First-principles data

monoclinic Hf$_{3}$Ti$_{2}$NbN$_{6}$ (space group C2/m) by r²SCAN => energy of formation -1.77 eV/atom
BeS (space group Cmc21) by HSE06 => energy of formation -1.12 eV/atom; vs lab value: BeS (F-43m): formation enthalpy -55.8 kcal/mol (298 K)
rhombohedral Mo$_{4}$O$_{9}$F$_{3}$ (space group R3) by r²SCAN => energy of formation -2.26 eV/atom
O3-LiCoO₂ by r²SCAN => energy of formation -1.75 eV/atom; vs lab value: formation enthalpy -678.1 kJ/mol (powder, 298 K, high-temperature oxide melt drop solution calorimetry)
orthorhombic Ho$_{3}$Fe$_{4}$Ge$_{4}$ (space group Immm) by r²SCAN => energy of formation -0.53 eV/atom
cubic BeCo$_{2}$O$_{4}$ (space group Fd$\bar{3}$m) by HSEsol => energy of formation -1.85 eV/atom
tetragonal LiBa$_{2}$GaP$_{2}$S (space group I$\bar{4}$m2) by r²SCAN => energy of formation -1.32 eV/atom
orthorhombic La$_{2}$AuGe$_{3}$ (space group Imm2) by r²SCAN => energy of formation -0.88 eV/atom
tetragonal TlInSe$_{2}$ (space group I4/mcm) by r²SCAN+rVV10 => energy of formation -0.67 eV/atom
TiWRu4ZnSn (space group P4/mmm) by HSE06 => energy of formation -0.47 eV/atom
monoclinic LiAsSeS (space group Cc) by r²SCAN+rVV10 => energy of formation -0.66 eV/atom
orthorhombic Ga$_{2}$VO$_{4}$ (space group Imma) by r²SCAN => energy of formation -2.14 eV/atom
tetragonal AgZn$_{2}$AlSe$_{4}$ (space group I$\bar{4}$2m) by r²SCAN => energy of formation -0.79 eV/atom
CaB3C3 (space group R32) by r²SCAN => energy of formation -0.20 eV/atom
tetragonal MgCu$_{9}$Sn$_{2}$ (space group P$\bar{4}$m2) by r²SCAN => energy of formation -0.01 eV/atom
monoclinic Rb$_{5}$AlO$_{4}$ (space group P2$_{1}$/c) by r²SCAN => energy of formation -1.79 eV/atom
rhombohedral CaLaY$_{2}$ (space group R$\bar{3}$m) by r²SCAN => energy of formation 0.08 eV/atom
cubic NaAu (space group Fm$\bar{3}$m) by HSE06 => energy of formation -0.07 eV/atom
orthorhombic AlVO$_{4}$ (space group Cmcm) by r²SCAN+U => energy of formation -2.77 eV/atom
monoclinic MnPdO$_{4}$ (space group P2/m) by r²SCAN+U => energy of formation -1.16 eV/atom
trigonal Ga$_{9}$ON$_{7}$ (space group P3m1) by r²SCAN => energy of formation -0.59 eV/atom
orthorhombic MnRh$_{2}$O$_{4}$ (space group Pnma) by r²SCAN+U => energy of formation -1.27 eV/atom
monoclinic RbLuF$_{4}$ (space group P2$_{1}$/m) by r²SCAN => energy of formation -3.94 eV/atom
rhombohedral Sn$_{2}$GeAs$_{2}$ (space group R$\bar{3}$m) by vdW-DF3-opt2 => energy of formation -0.01 eV/atom